Crystal  Symmetry  System  Method  Result  measured
trigonal MgHgZn₂Te₄  #156  (112̄0)-oriented surface, 11.0 Å film  SCAN+rVV10  theoretical smallest direct gap 1.485 eV  -
RbAuI4O12  P1  -  HSE06  theoretical widest gap near the Fermi level 3.808 eV; theoretical gap between filled and empty levels 3.808 eV  RbAuI4O12 (C2): band gap 2.5 eV
KCuF3  Pm-3m  neutral F vacancy, 40-atom cell  LDA  density of states within about 0.4 eV of the Fermi level 0.329 states/eV per atom  -
cubic HfIrCoIn  #216  -  SevenNet-l3i5 (machine-learned potential)  bulk modulus 178 GPa  -